DFT (PBEsol) gives SrBa3F8 (No. 221) a directional harmonic mean hole mass ⟨1/mh*⟩⁻¹ of 3.148 m0, a shear modulus (VRH average) of 27.63 GPa, an aggregate Young's modulus Y (VRH) of 72.59 GPa, a highest zone-center phonon frequency of the computed cell of 330.3 1/cm, a ΔH_mix relative to SrF2 (Fm-3m) and BaF2 (Fm-3m) of 9.389 meV/atom and a Poisson's ratio from the Hill-averaged bulk and shear moduli of 0.314.

Experimentally, CuCl (F-43m) has a hole mass of 2 m_e (from emission band temperature shift, exciton-electron collision emission), a shear modulus of 8.9 GPa and a Young's modulus of 24.8 GPa. DFT (PBEsol) gives β-cuprous chloride a directional harmonic mean hole mass ⟨1/mh*⟩⁻¹ of 0.805 m0, a shear modulus (VRH average) of 10.84 GPa, an aggregate Young's modulus Y (VRH) of 30.72 GPa, an elastic stiffness constant C11 of 72.48 GPa and an elastic stiffness constant C12 of 53.98 GPa.

DFT (PBEsol) gives cubic trilithium bismuthide a directional harmonic mean hole mass ⟨1/mh*⟩⁻¹ of 0.215 m0.

As measured, CsBr (CsCl type, Pm-3m) at ambient pressure has a C12 of 8.4 GPa (single crystal, 298 K). As measured, CsBr (Pm-3m) has a C11 of 34.4 GPa (at 4.2 K, on a single crystal). As measured, CsBr (Pm-3m) at ambient pressure has a shear modulus of 8.8 GPa and a Young's modulus of 23.4 GPa (polycrystal, 220 K, Hill average computed from single-crystal elastic constants). DFT (PBEsol) gives CsCl-type caesium bromide (at 2 GPa) a directional harmonic mean hole mass ⟨1/mh*⟩⁻¹ of 0.875 m0, a shear modulus (VRH average) of 14.11 GPa, an aggregate Young's modulus Y (VRH) of 35.83 GPa, an elastic stiffness constant C11 of 42.13 GPa and an elastic stiffness constant C12 of 17.80 GPa.

DFT (PBE) gives layered lithium cobaltate (No. 166) (at 10 GPa) (remark: doubtful) a directional harmonic mean hole mass ⟨1/mh*⟩⁻¹ of 3.293 m0.

DFT (PBEsol) predicts that rock-salt SrS (Fm-3m) (+3% shear strain between [001] and [110]) has a directional harmonic mean hole mass ⟨1/mh*⟩⁻¹ of 0.554 m0, a shear modulus (VRH average) of 34.57 GPa, an aggregate Young's modulus Y (VRH) of 85.26 GPa, a strain energy of 1.956 meV/atom and a shear component of the stress tensor of 0.786 GPa.

DFT (PBEsol) gives YScIn2N4 (P4mm) (remark: doubtful) a directional harmonic mean hole mass ⟨1/mh*⟩⁻¹ of 0.754 m0.

r2SCAN meta-GGA predicts that rock salt rubidium iodide has a directional harmonic mean hole mass ⟨1/mh*⟩⁻¹ of 1.185 m0.

DFT (PBE) gives O3-ScNaO2 (No. 166) (+2% biaxial strain in the (0001) plane, other dimensions held) (remark: doubtful) a directional harmonic mean hole mass ⟨1/mh*⟩⁻¹ of 1.000 m0.

r2SCAN meta-GGA gives NaCl-type caesium fluoride (-2% biaxial strain in the (001) plane) a directional harmonic mean hole mass ⟨1/mh*⟩⁻¹ of 1.774 m0, a strain energy of 5.117 meV/atom and a mean biaxial stress (tension positive) of -1.381 GPa.

PBE+D3 predicts that ZnMgTe2 (No. 115) (+1% biaxial strain in the (001) plane) has a directional harmonic mean hole mass ⟨1/mh*⟩⁻¹ of 0.271 m0, a strain energy of 0.912 meV/atom and a mean biaxial stress (tension positive) of 0.458 GPa.

GLLB-SC gives ZnBeS2 (No. 156) a directional harmonic mean hole mass ⟨1/mh*⟩⁻¹ of 0.596 m0.

GLLB-SC predicts that zinc blende boron monoarsenide (+3% biaxial strain in the (001) plane) has a directional harmonic mean hole mass ⟨1/mh*⟩⁻¹ of 0.212 m0.

Measurements on C (diamond, Fd-3m) find a hole mass of 1.1 m_e (single crystal, effective mass from Hall data, natural p-type, Hall measurements). revPBE predicts that diamond (carbon) (-0.8% biaxial strain in the (001) plane) has a directional harmonic mean hole mass ⟨1/mh*⟩⁻¹ of 0.340 m0.

Experiment gives unstrained ZnSe (phase not stated) a hole mass of 0.6 m_e (300 K, zincblende and wurtzite not distinguished). DFT (PBEsol) gives zinc(II) selenide (ZnSe) (No. 216) (on the lattice of ZnS) a directional harmonic mean hole mass ⟨1/mh*⟩⁻¹ of 0.249 m0.

PBEsol+D3 gives sodium bromide (NaBr) (No. 225) (on the lattice of NaCl) a directional harmonic mean hole mass ⟨1/mh*⟩⁻¹ of 0.794 m0.